According to LDA, Fe2Pt2PdNi (Cm) has a distance from platinum to the closest atom in its first coordination shell of 2.583 Å and a largest Pt–ligand distance in the first coordination shell of 2.666 Å.
At the PBEsol level, hexagonal ReB2 (P63/mmc) shows a volume of 9.0 Å^3/atom. When ReB2 (P63/mmc) is measured, the volume is 9.08 Å³/atom (diffraction).
According to LDA, Ga6AlSb7 (No. 44) (under an applied pressure of 3 GPa) has a volume of 26.6 Å^3/atom.
At the PET-OMat-S+D3(BJ) (machine-learned potential) level, Li6S2HCl (No. 5) shows an E_form of -1.23 eV per atom.
According to PBEsol, stannite Cu2HgGeS4 (No. 121) (+2.25% isotropic strain within the (001) plane) has a strain energy of 4.881 meV per atom and a ⟨σ∥⟩ (tension positive) of 1.774 GPa.
At the PBE level, BaSrTi2O6 (I4mm) (+1.2% biaxial strain in the (001) plane) shows a volume of 13.0 Å^3/atom.
According to PBEsol, CuGaCd (No. 47) (-0.75% isotropic strain within the (001) plane) (remark: doubtful) has a ⟨σ∥⟩ (tension positive) of -1.681 GPa.
At the PBE level, V4MoAs3 (No. 140) shows an E_form of -0.34 eV per atom.
At the revPBE level, CuSn (No. 166) shows an electronic density of states near the Fermi level (within about 0.2 eV) of 0.370 states/eV per atom and an average electron speed at the Fermi level of 11.93 10⁵ m/s.
According to PBE, Fe3CoPt3Ni5 (Pmm2) (-2.25% biaxial strain in the (001) plane) has a lattice parameter along the a axis of 3.604 Å, a lattice parameter b of 3.612 Å, a cell parameter along the c axis of 11.26 Å, a density of 12.52 g/cm3, an average distance from each atom to its closest neighbor of 2.533 Å and a distance from iron to the closest atom in its first coordination shell of 2.492 Å.
According to PET-MAD-S 1.6+D3(BJ) (machine-learned potential), SnGeF8 (C2/m) has an E_form of -2.59 eV per atom.
According to PET-MAD-S 1.6 (machine-learned potential), gamma-CuBr (biaxially strained by +2% in the (111) plane, cell otherwise fixed) (remark: without LO-TO splitting) has a maximum zone-center phonon frequency (no LO-TO splitting) of 120 cm^-1. As measured, unstrained CuBr (F-43m) has a highest zone-centre phonon of 138 cm⁻¹ (single crystal, 80 K, Raman).
At the PBE+D3(BJ) level, WMo3S6Se2 (No. 6) (uniaxial strain ∥ [010]: -0.5%) (remark: doubtful) shows a me* of 0.65 m_0.
According to LDA, B2 ScAl (No. 221) (-1.5% isotropic strain within the (001) plane) has an electronic density of states near the Fermi level (within about 0.2 eV) of 0.394 states/eV per atom, an average electron speed at the Fermi level of 4.321 10⁵ m/s, a strain energy of 1.704 meV per atom and a ⟨σ∥⟩ (tension positive) of -0.927 GPa.
According to r2SCAN, IrCoGeSi (No. 4) (uniaxial strain ∥ [001]: -1%) has a volume of 12.9 Å^3/atom.
According to MACE-MPA-0+D3(BJ) (machine-learned potential), TiSiO4 (No. 3) has an E_form of -3.04 eV per atom.
According to PBE, V9Co4NiSi8 (No. 71) has a total magnetic moment per atom of 0.00 Bohr magnetons per atom.
At the PET-OMat-S (machine-learned potential) level, Ta3Si3CGe5 (No. 156) shows an E_form of 0.35 eV per atom.
According to PBE+U, Rb3V2F9 (No. 194) has a largest atomic spin magnetic moment of 1.890 μ_B.
According to PBE+D3(BJ), InS (C2/m) (+2% biaxial strain in the (010) plane) has a largest In–ligand distance in the first coordination shell of 2.817 Å and a strain perpendicular to the (010) plane of -1.230 %.
According to SevenNet-0 (machine-learned potential), In2GeSiO7 (No. 8) has a volume of 12.9 Å^3/atom.
According to PBE+D3(BJ), PdS2 (No. 61) (+2% isotropic strain within the (001) plane) has a lattice parameter along the a axis of 5.620 Å, a lattice parameter b of 5.687 Å, a cell parameter along the c axis of 6.690 Å, a density of 5.297 g/cm3, an average distance from each atom to its closest neighbor of 2.166 Å and a distance from palladium to the closest atom in its first coordination shell of 2.378 Å. Experimentally, PdS2 (Pbca) has a = 5.46, b = 5.541, c = 7.531 Å (powder, on the paper's own axes). Experimentally, unstrained PdS2 (Pbca) has a density of 4.75 g/cm³.
At the r2SCAN level, an isolated sheet of InGaNb2S4Se4 (using the ScInNb2S4Se4 cell parameters) (remark: doubtful) shows an ionization energy of 5.74 eV.
At the SevenNet-l3i5 (machine-learned potential) level, Pb2TiSnO6 (No. 225) shows a volume of 13.3 Å^3/atom.